{"formula": "pseudowollastonite-type O3SiSr", "case": "B(Si) (site 1 of 2), 1 out of 6", "xc": "HSE06", "calculated largest spacing between adjacent energy levels near the Fermi level [eV]": 3.806, "calculated energy gap between occupied and unoccupied states [eV]": 2.554, "cell spin magnetic moment [μB]": 1, "largest single-site spin moment (m_max) [μB]": 0.375}
{"formula": "monoclinic CuO5Ti2", "sg": "C2/c, no. 15", "case": "neutral V(O) (3-fold site), supercell size: 32 atoms", "xc": "r²SCAN+rVV10", "remark": "doubtful: the moment doesn't fit the electron count, so bands are partly filled on this k-mesh", "calculated largest spacing between adjacent energy levels near the Fermi level [eV]": 0.396, "calculated energy gap between occupied and unoccupied states [eV]": 0.000}
{"formula": "tetragonal BaO2", "case": "Sc(Ba), x_Sc = 8.33%", "xc": "r²SCAN", "remark": "doubtful", "calculated largest spacing between adjacent energy levels near the Fermi level [eV]": 2.089}
{"formula": "wolframite-type MgWO4", "sg": "P2/c", "case": "Bi substituting for Mg, 1 in 4", "xc": "HSE06", "calculated largest spacing between adjacent energy levels near the Fermi level [eV]": 2.564, "calculated energy gap between occupied and unoccupied states [eV]": 0.759, "cell spin magnetic moment [μB]": 1, "largest single-site spin moment (m_max) [μB]": 0.483, "observed": "undoped MgWO4 (P2/c): band gap 4.95 eV (77 K, excitation threshold of thermally stimulated luminescence)"}
{"formula": "K2NiF4-type Ca2O4Si", "sg": "I4/mmm, no. 139", "case": "substitutional vanadium impurity at the Ca site, 1 out of 10", "xc": "DD-PBE0", "calculated largest spacing between adjacent energy levels near the Fermi level [eV]": 5.177, "calculated energy gap between occupied and unoccupied states [eV]": 5.177, "cell spin magnetic moment [μB]": 3, "largest single-site spin moment (m_max) [μB]": 2.686}
{"formula": "K4CdBi2", "sg": "R-3m", "case": "neutral Bi vacancy, 28-atom cell", "xc": "HSE06", "calculated largest spacing between adjacent energy levels near the Fermi level [eV]": 0.833, "cell spin magnetic moment [μB]": 1, "largest single-site spin moment (m_max) [μB]": 0.051}
{"formula": "monoclinic CaRb2Se4Th", "sg": "P2/m, no. 10", "xc": "r²SCAN0", "calculated largest spacing between adjacent energy levels near the Fermi level [eV]": 3.711, "calculated energy gap between occupied and unoccupied states [eV]": 3.711}
{"formula": "monoclinic AgGa4InTe8", "sg": "C2, no. 5", "xc": "M06-SX", "calculated largest spacing between adjacent energy levels near the Fermi level [eV]": 1.120, "calculated energy gap between occupied and unoccupied states [eV]": 1.120}
{"formula": "orthorhombic GeSi5", "sg": "Amm2, no. 38", "xc": "MS0", "calculated largest spacing between adjacent energy levels near the Fermi level [eV]": 0.994, "calculated energy gap between occupied and unoccupied states [eV]": 0.994}
{"formula": "rhombohedral AgAtCa2O6", "sg": "R3, no. 146", "xc": "HSE06", "calculated largest spacing between adjacent energy levels near the Fermi level [eV]": 3.006, "calculated energy gap between occupied and unoccupied states [eV]": 0.449}
{"formula": "orthorhombic Cs2LiMnO4", "sg": "Cmc21, no. 36", "case": "Fe(Mn), 1 out of 4", "xc": "PBEsol", "remark": "doubtful", "calculated largest spacing between adjacent energy levels near the Fermi level [eV]": 0.721}
{"formula": "orthorhombic GeHf2O8Ti", "sg": "Cmmm, no. 65", "case": "Si(Ge), 1 out of 4", "xc": "PBEsol", "calculated largest spacing between adjacent energy levels near the Fermi level [eV]": 1.785, "calculated energy gap between occupied and unoccupied states [eV]": 1.785}
{"formula": "rhombohedral Ga3N2P", "sg": "R3, no. 146", "xc": "mBJ", "calculated largest spacing between adjacent energy levels near the Fermi level [eV]": 1.251, "calculated energy gap between occupied and unoccupied states [eV]": 1.251}
{"formula": "monoclinic In2N6Sc3Y", "sg": "P2/m, no. 10", "case": "neutral V(Sc) (site 1 of 2), supercell size: 24 atoms", "xc": "PBEsol", "calculated largest spacing between adjacent energy levels near the Fermi level [eV]": 1.350, "calculated energy gap between occupied and unoccupied states [eV]": 0.000}
{"formula": "Mg3GaAlN4", "sg": "Cc", "xc": "LDA", "calculated largest spacing between adjacent energy levels near the Fermi level [eV]": 2.222, "calculated energy gap between occupied and unoccupied states [eV]": 2.222}
{"formula": "tetragonal Ba2O6ScTa", "sg": "P4/mmm, no. 123", "case": "neutral V(Ba), supercell size: 30 atoms", "xc": "HSE06", "calculated largest spacing between adjacent energy levels near the Fermi level [eV]": 1.465, "calculated energy gap between occupied and unoccupied states [eV]": 0.000, "cell spin magnetic moment [μB]": 2, "largest single-site spin moment (m_max) [μB]": 0.318, "observed": "undoped Ba2O6ScTa (Fm-3m): band gap 4.66 eV (powder, diffuse reflectance)"}
{"formula": "trigonal Hf3S7SeZr", "sg": "P3m1, no. 156", "case": "Te(S) (site 1 of 7), 1 out of 28", "xc": "vdW-DF", "calculated largest spacing between adjacent energy levels near the Fermi level [eV]": 0.558, "calculated energy gap between occupied and unoccupied states [eV]": 0.558}
{"formula": "trigonal Mg2S5TeZn4", "sg": "P3, no. 143", "case": "neutral V(Zn) (next to 3 S and 1 Te), supercell size: 36 atoms", "xc": "HSEsol", "calculated largest spacing between adjacent energy levels near the Fermi level [eV]": 2.275, "calculated energy gap between occupied and unoccupied states [eV]": 0.517, "cell spin magnetic moment [μB]": 2, "largest single-site spin moment (m_max) [μB]": 0.433}
{"formula": "monoclinic AgAsSnTe3", "sg": "P21/m, no. 11", "case": "Ga(Sn), 1 out of 4", "xc": "r²SCAN", "calculated largest spacing between adjacent energy levels near the Fermi level [eV]": 0.292, "calculated energy gap between occupied and unoccupied states [eV]": 0.000}
{"formula": "trigonal Ba3NiO9Ru2", "sg": "P-3m1, no. 164", "case": "Co(Ru), 1 out of 4", "xc": "HSE12", "remark": "not the ground state; doubtful: the cell isn't fully relaxed", "calculated largest spacing between adjacent energy levels near the Fermi level [eV]": 0.811, "calculated energy gap between occupied and unoccupied states [eV]": 0.000, "cell spin magnetic moment [μB]": 15, "largest single-site spin moment (m_max) [μB]": 3.029}
{"formula": "LiH3O2", "sg": "C2/m", "case": "neutral H vacancy (site 1 of 2), 48-atom cell", "xc": "LDA", "calculated largest spacing between adjacent energy levels near the Fermi level [eV]": 3.867, "calculated energy gap between occupied and unoccupied states [eV]": 0.974}
{"formula": "rhombohedral BiO3Y", "sg": "R3c, no. 161", "case": "Si(Bi), 1 out of 6", "xc": "r²SCAN", "calculated largest spacing between adjacent energy levels near the Fermi level [eV]": 1.893, "calculated energy gap between occupied and unoccupied states [eV]": 1.893, "observed": "BiO3Y (defective fluorite-type cubic, Fm-3m): smallest direct gap 3.6 eV (film, spectroscopic ellipsometry and optical transmission)"}
{"formula": "NaP2SbS6", "sg": "P21", "case": "N substituting for S (site 5 of 6), 1 in 24", "xc": "HSE06", "remark": "doubtful: a missing or small moment may come from starting with too little spin, or none", "calculated largest spacing between adjacent energy levels near the Fermi level [eV]": 2.709, "calculated energy gap between occupied and unoccupied states [eV]": 0.000}
{"formula": "Cd3SSe2", "sg": "Cc", "case": "As substituting for S, 1 in 6", "xc": "HSE06", "remark": "doubtful", "calculated largest spacing between adjacent energy levels near the Fermi level [eV]": 0.494}
{"formula": "Ta2SnO6", "sg": "C2/c", "xc": "evGW0@PBEsol", "calculated largest spacing between adjacent energy levels near the Fermi level [eV]": 3.925, "calculated energy gap between occupied and unoccupied states [eV]": 3.925}
{"formula": "Mg2SiO4", "sg": "I-42d", "case": "neutral O vacancy, 56-atom cell", "xc": "DD-RSH-CAM", "calculated largest spacing between adjacent energy levels near the Fermi level [eV]": 6.196, "calculated energy gap between occupied and unoccupied states [eV]": 6.196, "observed": "undoped Mg2SiO4 (forsterite, Pnma): band gap 8.4 eV (single crystal)"}
{"formula": "monoclinic GaIn2N8Sc5", "sg": "Cm, no. 8", "xc": "PBE0", "calculated largest spacing between adjacent energy levels near the Fermi level [eV]": 3.023, "calculated energy gap between occupied and unoccupied states [eV]": 3.023}
{"formula": "trigonal Mo2O8Zr", "sg": "P-3m1, no. 164", "case": "Pd(Mo), x_Pd = 16.7%", "xc": "r²SCAN+D3(BJ)", "remark": "doubtful", "calculated largest spacing between adjacent energy levels near the Fermi level [eV]": 1.984}
{"formula": "Sc3IrO6", "sg": "R-3", "xc": "HSE06", "calculated largest spacing between adjacent energy levels near the Fermi level [eV]": 3.870, "calculated energy gap between occupied and unoccupied states [eV]": 3.870}
{"formula": "rhombohedral Ge3N8Si2Sn", "sg": "R-3m, no. 166", "case": "neutral Si(Ge), supercell size: 56 atoms", "xc": "r²SCAN", "calculated largest spacing between adjacent energy levels near the Fermi level [eV]": 1.800, "calculated energy gap between occupied and unoccupied states [eV]": 1.800}
{"formula": "monoclinic Al9As2GeIn2Sb10", "sg": "Cm, no. 8", "case": "two widely spaced dopants", "xc": "HSE06", "calculated largest spacing between adjacent energy levels near the Fermi level [eV]": 0.548, "calculated energy gap between occupied and unoccupied states [eV]": 0.000}
{"formula": "tetragonal As2Ga3Sb", "sg": "P-4m2, no. 115", "xc": "HSEsol", "calculated largest spacing between adjacent energy levels near the Fermi level [eV]": 0.690, "calculated energy gap between occupied and unoccupied states [eV]": 0.690}